First-principles data

Calculations on PbIn2CrF8 (P-1) with HSE06 yield a maximum absolute site-projected moment within Cr spheres of 3.05 Bohr magnetons.
Calculations on CuCrO2 (R-3m) with HSE06 yield a maximum absolute site-projected moment within Cr spheres of 2.47 Bohr magnetons. Experiment gives CuCrO2 (R-3m) an ordered moment of 2.8 μB (single crystal, for Cr, 5 K, neutron diffraction).
Calculations on BaAuN (C2/m) with HSE06 yield a maximum absolute site-projected moment within N spheres of 0.24 Bohr magnetons.
With HSE06, we obtain for triclinic Rb$_{6}$CuSi$_{2}$O$_{8}$ (P$\bar{1}$, no. 2) a maximum absolute site-projected moment within Cu spheres of 0.68 Bohr magnetons.